First-principles data

Task: estimate the DFT-LDA result for CdSbSc<sub>2</sub>Ti<sub>2</sub> (space group I4mm).
Answer: density of states within about 0.2 eV of the Fermi level 1.745 states/eV per atom and largest spin moment on one atom 0.000 μB

Q: What does HSE give for Ni<sub>4</sub>S<sub>4</sub>Zr (space group I-42m)?
A: The density of states within about 0.2 eV of the Fermi level is 0.595 states/eV per atom.

Q: What does OFR2 give for L12-ordered Fe<sub>3</sub>Pt (+1% isotropic strain within the (111) plane)?
A: The density of states within about 0.2 eV of the Fermi level is 1.002 states/eV per atom, the mean Fermi velocity is 3.128 10⁵ m/s, the spin polarisation near the Fermi level is -65.85 %, the largest spin moment on one atom is 2.788 μB, the energy relative to the unstrained cell is -0.204 meV/atom and the mean in-plane stress, positive in tension is 0.559 GPa.
Experiment gives unstrained Fe3Pt (Pm-3m) an ordered moment of 2.7 μB (for Fe).

Task: estimate the rev-vdW-DF2 result for monoclinic SnVSe4 (space group C2/m) (on the lattice of VPtSe4).
Answer: density of states within about 0.2 eV of the Fermi level 0.551 states/eV per atom, spin polarisation near the Fermi level 34.63 % and largest spin moment on one atom 0.705 μB

Task: estimate the SCAN result for ordered CaAuGa<sub>1.5</sub>Al<sub>0.5</sub> (space group Cm) (at 8 GPa).
Answer: density of states within about 0.2 eV of the Fermi level 0.270 states/eV per atom

Task: estimate the GGA-PBEsol result for Rh3PtCu4 (space group P2/m) (on the lattice of Co3PtCu4).
Answer: density of states within about 0.2 eV of the Fermi level 0.757 states/eV per atom

Q: What does r²SCAN give for Co<sub>2</sub>GeLaSb (space group P4/nmm) (using the LaAg<sub>2</sub>GeSb cell parameters) (remark: doubtful)?
A: The density of states within about 0.2 eV of the Fermi level is 0.525 states/eV per atom and the spin polarisation near the Fermi level is -60.97 %.

Q: What does PBEsol+D3 give for CuFO<sub>2</sub> (space group C222<sub>1</sub>)?
A: The density of states within about 0.2 eV of the Fermi level is 0.172 states/eV per atom.

Q: What does DFT-LDA give for NbGeO4 (space group Cmmm)?
A: The density of states within about 0.2 eV of the Fermi level is 0.264 states/eV per atom.

Task: estimate the HSE result for Ca2PdAu3Al2 (space group P3m1).
Answer: density of states within about 0.2 eV of the Fermi level 0.416 states/eV per atom

Task: estimate the PBEsol+U result for BiTiZr (space group P4/nmm) (using the ScZrBi cell parameters).
Answer: density of states within about 0.2 eV of the Fermi level 1.476 states/eV per atom

Q: What does WC give for BiO<sub>2</sub>Y<sub>2</sub> (space group I4/mmm) (uniaxially strained by +3.6% along [100])?
A: The density of states within about 0.2 eV of the Fermi level is 0.129 states/eV per atom.

Q: What does DFT-LDA give for Hf2CrPt (space group P4/mmm)?
A: The density of states within about 0.2 eV of the Fermi level is 0.829 states/eV per atom, the mean Fermi velocity is 3.493 10⁵ m/s, the spin polarisation near the Fermi level is -13.58 % and the largest spin moment on one atom is 0.430 μB.

Q: What does r²SCAN+SOC give for Pd<sub>6</sub>Si (space group P4/mmm) (at 4 GPa)?
A: The density of states within about 0.2 eV of the Fermi level is 0.482 states/eV per atom.

Q: What does rVV10 give for CoN<sub>2</sub>Ti (space group P3m1)?
A: The density of states within about 0.2 eV of the Fermi level is 0.508 states/eV per atom and the mean Fermi velocity is 2.837 10⁵ m/s.

Task: estimate the DFT-LDA result for AuCd-type IrMo.
Answer: density of states within about 0.2 eV of the Fermi level 0.652 states/eV per atom and mean Fermi velocity 5.627 10⁵ m/s

Task: estimate the rSCAN result for Al<sub>3</sub>NiPt (space group P3m1).
Answer: density of states within about 0.2 eV of the Fermi level 0.194 states/eV per atom

Q: What does r²SCAN give for CoGe<sub>2</sub> (cobalt digermanide) (space group C2/m) (+1% isotropic strain within the (001) plane)?
A: The density of states within about 0.2 eV of the Fermi level is 0.477 states/eV per atom, the energy relative to the unstrained cell is 2.142 meV/atom and the mean in-plane stress, positive in tension is 2.297 GPa.

Task: estimate the WC result for B<sub>2</sub>Fe<sub>3</sub>Sc (space group P6/mmm).
Answer: density of states within about 0.2 eV of the Fermi level 0.794 states/eV per atom, spin polarisation near the Fermi level -44.82 % and largest spin moment on one atom 1.171 μB

Task: estimate the HSE result for S<sub>2</sub>Se<sub>2</sub>SnW (space group Pm) (at 4 GPa).
Answer: density of states within about 0.2 eV of the Fermi level 0.170 states/eV per atom

Q: What does GGA-PBEsol give for Ag<sub>3</sub>Au<sub>2</sub> (space group Immm) (shear strain of +1.8% between the [010] and [100] directions)?
A: The density of states within about 0.2 eV of the Fermi level is 0.242 states/eV per atom, the energy relative to the unstrained cell is 0.804 meV/atom and the shear stress is 0.860 GPa.

Q: What does r²SCAN give for Mo<sub>5</sub>Ta<sub>3</sub> (space group Imm2)?
A: The density of states within about 0.2 eV of the Fermi level is 0.475 states/eV per atom.

Task: estimate the GGA-PBEsol result for Hf2SnO (space group Cc) (remark: doubtful: it relaxed to a cell whose proportions differ from the given one's by over 8%).
Answer: density of states within about 0.2 eV of the Fermi level 0.277 states/eV per atom, shear modulus (Hill average) 49.59 GPa, Young's modulus (Hill average) 132.7 GPa, Poisson's ratio (Hill average) 0.338, longitudinal speed of sound in a polycrystal 4.205 km/s and transverse speed of sound in a polycrystal 2.081 km/s

Q: What does GGA-PBEsol give for MoPd<sub>3</sub>Si<sub>5</sub> (space group P3m1)?
A: The density of states within about 0.2 eV of the Fermi level is 0.465 states/eV per atom.

Task: estimate the r²SCAN result for NiRu<sub>9</sub> (space group P-6m2).
Answer: density of states within about 0.2 eV of the Fermi level 0.872 states/eV per atom

Task: estimate the GGA-PBEsol result for UCo2Ni2Sn (space group Imm2) (+1.2% biaxial strain in the (100) plane) (remark: doubtful: the average over energy may be far from the value at the Fermi level itself, and can even change the other way).
Answer: density of states within about 0.2 eV of the Fermi level 1.209 states/eV per atom

Task: estimate the v2-sregTM result for AgCu<sub>3</sub> (space group C2/m) (+2.4% (001) biaxial strain, out-of-plane dimension fixed).
Answer: density of states within about 0.2 eV of the Fermi level 0.312 states/eV per atom and mean Fermi velocity 9.901 10⁵ m/s

Q: What does SCAN give for Ge<sub>2</sub>IrPd<sub>2</sub>SiTi<sub>3</sub> (space group Amm2)?
A: The density of states within about 0.2 eV of the Fermi level is 0.698 states/eV per atom.

Task: estimate the HSE result for TiSb (titanium monoantimonide) (space group P2<sub>1</sub>3).
Answer: density of states within about 0.2 eV of the Fermi level 0.373 states/eV per atom, shear modulus (Hill average) 59.66 GPa, Young's modulus (Hill average) 153.3 GPa, elastic constant C11 218.7 GPa, elastic constant C12 68.49 GPa and elastic constant C44 51.12 GPa

Task: estimate the r²SCAN result for Ag<sub>2</sub>AuPdSn<sub>6</sub> (space group P2) (+1.6% [100] uniaxial strain, lateral dimensions fixed).
Answer: density of states within about 0.2 eV of the Fermi level 0.387 states/eV per atom, energy relative to the unstrained cell 1.565 meV/atom and uniaxial stress, positive in tension 1.384 GPa

Task: estimate the LDA+SOC result for Mo<sub>2</sub>Ni (space group I4/mcm).
Answer: density of states within about 0.2 eV of the Fermi level 1.069 states/eV per atom

Q: What does GGA-PBEsol give for AuGeSn<sub>2</sub>Sr (space group I4mm)?
A: The density of states within about 0.2 eV of the Fermi level is 0.273 states/eV per atom.